C5H3Ag2N3O5 (P21/c): calculated and measured properties

### Volume
| source | value | notes |
|---|---|---|
| r2SCAN+rVV10 | 10.63 Å³/atom | calculated |
| expt. | 11.20 Å³/atom | 150 K, diffraction |